{"formula": "MgZn7In8Al8O32", "sg": "Fmm2", "xc": "r²SCANh", "volume [Å3/atom]": 11}
{"formula": "Cs3RbCu4(SO4)8", "sg": "P-1", "xc": "r²SCAN+U", "volume [Å3/atom]": 15}
{"formula": "KNa2CuO2", "sg": "I4/mmm", "xc": "DFT-r2SCAN", "volume [Å3/atom]": 16}
{"formula": "KCaI3", "sg": "Cmcm", "xc": "DFT-r2SCAN", "volume [Å3/atom]": 41}
{"formula": "K2Ba(UO2)2(As2O7)(SeO4)2", "sg": "C2/c", "case": "spin-unpolarized", "xc": "r²SCAN+rVV10", "volume [Å3/atom]": 16}
{"formula": "Er3InS6", "sg": "Pnnm", "xc": "DFT-r2SCAN", "volume [Å3/atom]": 21}
{"formula": "Hf5ZrN6", "sg": "P-3m1", "xc": "DFT-r2SCAN", "volume [Å3/atom]": 12}
{"formula": "CaHf15Si16", "sg": "Cm", "xc": "DFT-r2SCAN", "volume [Å3/atom]": 17}
{"formula": "BaGd2Se6", "sg": "Immm", "xc": "DFT-r2SCAN", "volume [Å3/atom]": 29}
{"formula": "Zn7Ni8TiO16", "sg": "R-3m", "xc": "r²SCAN+U", "volume [Å3/atom]": 10}
{"formula": "CrBe15Si16As32", "sg": "I-4", "xc": "DFT-r2SCAN", "volume [Å3/atom]": 19}
{"formula": "La2AlGe2", "sg": "C2/c", "xc": "r²SCAN+rVV10", "volume [Å3/atom]": 24}
{"formula": "Y31NbAg32", "sg": "Im-3m", "xc": "DFT (LDA)", "volume [Å3/atom]": 22}
{"formula": "Rb7Na4SrCe4F24", "sg": "Cmm2", "xc": "r²SCAN+U", "volume [Å3/atom]": 18}
{"formula": "Sm2S3", "sg": "Pnma", "xc": "HSE06+D3", "volume [Å3/atom]": 22}
{"formula": "Ga2O3", "sg": "Cc", "expt.": "Ga2O3 (C2/m): volume = 10.44 Å³/atom (273 K, diffraction)", "xc": "r²SCAN+rVV10", "volume [Å3/atom]": 14}
{"formula": "MnSi8As7S8", "sg": "P1", "xc": "r²SCAN+rVV10", "volume [Å3/atom]": 22}
{"formula": "LaIrSi3", "sg": "I4mm", "expt.": "volume = 17.99 Å³/atom (diffraction)", "xc": "DFT-r2SCAN", "volume [Å3/atom]": 18}
{"formula": "Ti3Rh2Cd3", "sg": "P-62m", "xc": "DFT-r2SCAN", "volume [Å3/atom]": 17}
{"formula": "MgHg7Cd24Se32", "sg": "P-43m", "xc": "r²SCAN+rVV10", "volume [Å3/atom]": 28}
{"formula": "K3GaO3", "sg": "C2/m", "xc": "DFT-r2SCAN", "volume [Å3/atom]": 18}
{"formula": "MgCd3(CO3)4", "sg": "R-3", "xc": "DFT-r2SCAN", "volume [Å3/atom]": 11}
{"formula": "CaAuSb", "sg": "F-43m", "expt.": "CaAuSb (P63/mmc): volume = 23.85 Å³/atom (diffraction)", "xc": "DFT-r2SCAN", "volume [Å3/atom]": 26}
{"formula": "AuSi", "sg": "Imma", "xc": "DFT-r2SCAN", "volume [Å3/atom]": 27}
{"formula": "SiTeS", "sg": "P21/c", "xc": "DFT-r2SCAN", "volume [Å3/atom]": 31}
{"formula": "YNi4Pt", "sg": "Cmmm", "xc": "DFT-r2SCAN", "volume [Å3/atom]": 14}
{"formula": "zinc-blende GaSb", "sg": "F-43m", "xc": "r²SCAN+rVV10", "volume [Å3/atom]": 28}
{"formula": "Ru4Rh5", "sg": "I4/mmm", "xc": "DFT-r2SCAN", "volume [Å3/atom]": 14}
{"formula": "FeAl8Si7O28", "sg": "P1", "xc": "DFT-r2SCAN", "volume [Å3/atom]": 11}
{"formula": "carlfriesite (CaTe3O8)", "expt.": "volume = 13.37 Å³/atom (diffraction)", "xc": "r²SCAN+rVV10", "volume [Å3/atom]": 13}
{"formula": "Pb31SnSe32", "sg": "Pm-3m", "xc": "r²SCAN+rVV10", "volume [Å3/atom]": 29}
{"formula": "Mg3Hg12WS16", "sg": "I-43m", "xc": "r²SCAN+rVV10", "volume [Å3/atom]": 25}